Calculated properties

| Compound | Space group | Case | Theory | Remark | Result | measured |
|---|---|---|---|---|---|---|
| NiAs-type PtSb | - | - | r²SCAN | - | volume 20.9 Å³/atom | volume 20.20 Å³/atom (diffraction) |
| Ag2CdSnSTe3 | Cm | Cm configuration, 50% heteroatomic pairs | HISS+SOC | doubtful: it includes the strain energy of another functional's geometry | energy relative to the Cm order with 67% unlike pairs 0.931 meV/atom | - |